DFT results

## MnBi in #194, at 6 GPa
revTPSS results
volume per atom: 20.5 Å^3/atom
observed: MnBi (P63/mmc) at ambient pressure: volume 24.50 Å³/atom (diffraction)

## ordered Ga₀.₂₅Sc₀.₇₅N in #215
GW (G0W0 from PBE) results
calculated band gap: 2.92 eV

## AgZn in #123, started as Cmmm
revPBE+D3(BJ) results
volume per atom: 14.9 Å^3/atom
observed: AgZn (Pm-3m): volume 15.72 Å³/atom (diffraction)

## Ca2FeNbO6 in Pmm2
PBE results
volume per atom: 12.5 Å^3/atom

## RuNi2Si6 in P-3m1
PBE results
unit cell dimension a: 3.883 Å
c: 9.637 Å
crystal density: 5.106 g/cm^3
nearest-neighbor distance averaged over all atoms: 2.370 Å
shortest Si–X distance (X in the first shell): 2.339 Å
largest Si–ligand distance in the first coordination shell: 2.886 Å

## ordered WSe₀.₅Te₁.₅ in #156, -0.8% biaxial strain in the (0001) plane
HSE06@PBE results
calculated band gap: 1.02 eV

## Cd₂Bi in #194
PBE results
remark: doubtful
density of states within about 0.2 eV of the Fermi energy: 0.504 states/eV per atom

## LaTa3O9 in C2/m, -1% uniaxial strain along [010]
PBEsol results
largest O–ligand distance in the first coordination shell: 2.126 Å
⟨ε⊥⟩: 0.333 %

## InScO3 in R3c
PBE results
lowest optical-branch frequency at the BZ center (negative for an imaginary mode): 134.3 cm-1
orientationally averaged electronic relative permittivity εr,∞: 4.805
directionally averaged long-wavelength refractive index: 2.192
birefringence Δn (ne − no): -0.071

## Cs₃As in #225, at 2 GPa
LDA results
VRH Poisson's ratio: 0.357

## Ag₅CuSn₂ in #25
vdW-DF-cx results
formation energy from the elements: 0.01 eV/atom

## Ga2AlInSe6 in Cm
SevenNet-l3i5 (machine-learned potential) results
volume per atom: 26.7 Å^3/atom

## GeSiN2O in P21, +3% biaxial strain in the (100) plane, other dimensions held
PBEsol results
me*: 0.45 m0

## MnCoPdPt in Pmm2, on the lattice of MnCoPdNi
PBEsol results
magnetic moment per atom: 1.47 μB per atom

## Ti₄SiPd in #187
PBE results
calculated band gap: 0.00 eV

## Cu₂Co₃Ni₃ in #99
PBEsol results
magnetic moment per atom: 0.81 μB per atom

## Y₂RhZn in #123, +1.5% biaxial strain in the (001) plane
WC results
energy relative to the unstrained structure: 3.500 meV/atom
direction-averaged in-plane stress σip (positive for tension): 1.926 GPa

## Co₂MnFe₃O₈ in #166
PBE+U results
volume per atom: 11.1 Å^3/atom

## Au₃PTe₄ in #121, on the lattice of Cu3PTe4
HSEsol results
calculated band gap: 0.00 eV

## Na₂NiO₂F in #164
PBE+U results
maximum local spin moment: 1.480 μ_B

## ordered HgS₀.₆Se₀.₄ in #119
LDA results
c44: 23.31 GPa
VRH Poisson's ratio: 0.386
polycrystalline P-wave velocity: 3.204 km s⁻¹
transverse sound velocity vt of the polycrystalline aggregate: 1.383 km s⁻¹
Debye temperature from elastic constants: 156.8 K

## K₄Cd₂CS₂ in #123, at 0.5 GPa
r2SCAN results
volume per atom: 26.4 Å^3/atom

## Ag₂CoSn in #216
MACE-MPA-0 (machine-learned potential) results
lowest optical-branch frequency at the BZ center (negative for an imaginary mode): 107.2 cm-1

## NaNbS₂ in #194
PBEsol results
volume per atom: 17.5 Å^3/atom
observed: volume 17.81 Å³/atom (diffraction)

## HfZr₂TiO₈ in #6, +3% biaxial strain in the (001) plane
HSE03 results
calculated minimum direct energy gap: 4.780 eV

## orthorhombic GeS in #62, -2.4% biaxial strain in the (100) plane
GLLB-SC results
hole effective mass mh* harmonically averaged over directions: 0.355 m0
observed: unstrained GeS (orthorhombic layered, Pnma): hole mass 1.59 m_e (along b, 77 K, ARPES)

## inverse spinel CuCo₂O₄ in #74
PBE+U results
calculated Eg sampled on the k-grid (possibly larger than the full-zone gap, set to 0 when less than 0.1 eV): 0.00 eV

## LaCuOS in P4/nmm
PW91 results
hole effective mass mh* harmonically averaged over directions: 0.805 m0

## fcc Ag
RPBE results
volume per atom: 19.0 Å^3/atom
observed: volume 17.06 Å³/atom (diffraction)

## Sn₂HfZrO₆ in #123
PBEsol results
formation energy from the elements: -2.47 eV/atom

## HfTaNb₂C₄ in #65
PBE results
volume per atom: 11.5 Å^3/atom

## Hf₃Ge₃N₈ in #5
HSE06@PBE results
calculated minimum direct energy gap: 3.024 eV